Computed values

crystal & space group & system & experimental value & functional & remark & highest phonon wavenumber at q = 0 (without LO–TO splitting) [cm-1] \\
\hline
Ta$_{2}$WVC$_{2}$ & No. 6 & - & - & DFT (PBEsol) & without LO-TO splitting & 736 \\
SnCdSe$_{2}$ & No. 186 & at the lattice parameters of SnZnSe$_{2}$ & - & rVV10 & without LO-TO splitting & 234 \\
ZrAl3-type Pd$_{3}$In & No. 139 & +2% uniaxial deformation along [001], cell otherwise fixed & - & DFT (PBEsol) & without LO-TO splitting & 197 \\
Mo3Ir & Pm-3n & +2% uniaxial strain along [111], other dimensions held & - & DFT (PBEsol) & without LO-TO splitting & 270 \\
ZnGa$_{2}$SnN$_{4}$ & No. 121 & - & - & PET-OMat-S (machine-learned potential) & without LO-TO splitting & 626 \\
PdAg & No. 187 & - & - & optB88-vdW & without LO-TO splitting & 194 \\
FrRbAg$_{2}$Te$_{2}$ & No. 164 & +2.25% shear, axes [11-20] and [1-100] & - & HISS & without LO-TO splitting & 133 \\
Cu2NiSiO4 & P2/m & +1.6% uniaxial strain along [001], other dimensions held & - & DFT (PBEsol) & without LO-TO splitting & 738 \\
TaRhAl & No. 74 & at the lattice parameters of TaCuAl & - & HSE06 hybrid DFT & without LO-TO splitting & 524 \\
HfTiSe$_{2}$Te$_{2}$ & No. 156 & - & - & rVV10 & without LO-TO splitting & 264 \\
CdCN$_{2}$ & No. 166 & +4.5% shear, axes [0001] and [11-20] & - & HSE06 hybrid DFT & without LO-TO splitting & 2087 \\
Ge$_{2}$SnS$_{2}$Se & No. 156 & - & - & DFT-LDA & without LO-TO splitting & 255 \\
InAl$_{2}$GaP$_{2}$Sb$_{2}$ & No. 6 & - & - & DFT (PBEsol) & without LO-TO splitting & 431 \\
Ta$_{2}$Al & No. 189 & - & - & r2SCAN meta-GGA & without LO-TO splitting & 337 \\
FeRu$_{3}$Ga$_{12}$ & No. 38 & biaxially strained by +2.4% in the (001) plane & - & r2SCAN meta-GGA & without LO-TO splitting & 337 \\
K$_{2}$NaLiSSe & No. 25 & +1% biaxial strain in (100), no Poisson relaxation & - & DFT (PBEsol) & without LO-TO splitting & 293 \\
Sr$_{2}$LuAsO$_{6}$ & No. 12 & - & - & DFT (PBEsol) & without LO-TO splitting & 768 \\
VTl$_{2}$F$_{4}$ & No. 139 & - & - & r2SCAN meta-GGA & without LO-TO splitting & 462 \\
cubic perovskite BaZrO$_{3}$ & - & +4.5% shear, axes [110] and [001] & unstrained BaZrO3 (cubic perovskite, Pm-3m): highest zone-centre phonon = 516 cm⁻¹ (single crystal, infrared reflectivity with Kramers-Kronig analysis) & r2SCAN+D3(BJ)-ATM & without LO-TO splitting & 517 \\
SrNiZnGa & No. 160 & - & - & r2SCAN meta-GGA & without LO-TO splitting & 232 \\
ZrTi$_{2}$InB & No. 123 & - & - & HSE06 hybrid DFT & without LO-TO splitting & 681 \\
HgZn$_{4}$Te$_{5}$ & No. 119 & at 4 gigapascals & - & r2SCAN meta-GGA & without LO-TO splitting & 211 \\
Ca$_{4}$H$_{6}$BrCl & No. 12 & biaxially strained by -0.75% in the (010) plane & - & r2SCAN+D3(BJ) & without LO-TO splitting & 1189 \\
Rb$_{2}$In$_{2}$SiGe$_{3}$O$_{12}$ & No. 1 & - & - & DFT (PBEsol) & without LO-TO splitting & 942 \\
Zn$_{8}$AgAu & No. 10 & - & - & SevenNet-l3i5 (machine-learned potential) & without LO-TO splitting & 189 \\
C3BrN & P21/m & at 3 GPa & - & HSE06+D3 & without LO-TO splitting & 2400 \\
Zr$_{6}$Ta$_{3}$Ir$_{2}$Rh & No. 65 & +2.25% biaxial strain in (100), no Poisson relaxation & - & DFT (PBEsol) & without LO-TO splitting & 202 \\
Sc$_{2}$MnIr$_{2}$Sn & No. 164 & - & - & MACE-MPA-0 (machine-learned potential) & without LO-TO splitting & 220 \\
ScNb$_{2}$B$_{6}$ & No. 191 & - & - & HSE06 hybrid DFT & without LO-TO splitting & 843 \\
CsSrInCl$_{6}$ & No. 149 & - & - & r2SCAN meta-GGA & without LO-TO splitting & 262 \\
Al$_{3}$AsSb$_{2}$ & No. 156 & - & - & PET-OMat-S (machine-learned potential) & without LO-TO splitting & 347 \\
Hg3MgSeTe3 & Pmm2 & - & - & r2SCAN meta-GGA & without LO-TO splitting & 253 \\